How well do first-principles methods describe Ba5Er8Zn4O21 (I4/m)?

Volume
- calculated, DFT-r2SCAN: 13.86 Å³/atom
- lab: 14.09 Å³/atom (diffraction)
- lab: 14.04 Å³/atom (diffraction)